- Te2As2S [R-3m, rhombohedral], at a pressure of 2 GPa: evGW0@r2SCAN calculated direct gap E_g,dir 0.683 eV
- HfVTi2N4 [Cmmm, orthorhombic]: HSE06 (remark: doubtful: the k-mesh, or the interpolation on it, may be too coarse) DOS near E_F (about ±0.2 eV) 0.349 states/eV per atom
- 3R-CuAlO2, biaxially strained by +0.5% in the (10-10) plane: r2SCAN cell parameter a 2.841 Å, unit cell dimension c 17.06 Å, mass density 5.100 g/cc, avg. NN distance r_NN 1.882 Å, smallest first-neighbour distance of oxygen 1.876 Å, maximum first-shell O–neighbour separation r_max 1.910 Å; vs measured: unstrained CuAlO2 (R-3m): a = 2.858, c = 16.929 Å (powder X-ray diffraction); unstrained CuAlO2 (rhombohedral, R-3m): density 5.104 g/cm³ (X-ray)
- stannite-type Cu2HgSnTe4: PET-OMAD-S (machine-learned potential) elastic stiffness constant C44 23.70 GPa, VRH Poisson's ratio 0.346, isotropic aggregate V_P 3.248 km s⁻¹, polycrystalline shear wave velocity 1.577 km s⁻¹, elastic Debye temperature θ_D 170.5 K
- W4Rh [I4/mmm, tetragonal]: r2SCAN+SOC atomic volume 15.6 Å³ per atom
- BiSb3S4Te2 [Cm]: HSE06+D3(BJ) calculated band gap E_g 0.84 eV
- TiS2 [R3m, rhombohedral]: rVV10 DOS near E_F (about ±0.2 eV) 0.736 states/eV per atom, Fermi velocity averaged over the Fermi surface 1.233 10⁵ m/s
- LiAlS2 [P3m1, trigonal]: PBEsol elastic stiffness constant C13 24.50 GPa, elastic stiffness constant C33 117.0 GPa, elastic stiffness constant C44 2.14 GPa, VRH Poisson's ratio 0.374
- PoAlGaTe4 [I-4, tetragonal]: r2SCAN+D4 (remark: doubtful) m_e* 0.46 m0
- TiRu2IrAl2 [Cmmm]: optB88-vdW (remark: without LO-TO splitting) highest-frequency Γ mode without LO–TO splitting 356 cm^-1
- Co2Al3RuCu2 [I4mm, tetragonal]: PET-OMat-S (machine-learned potential) (remark: doubtful: it relaxed to a cell whose proportions differ from the given one's by over 8%) atomic volume 12.5 Å³ per atom
- GaAl2BN4 [I-42m]: PBEsol+D3(BJ) atomic volume 9.3 Å³ per atom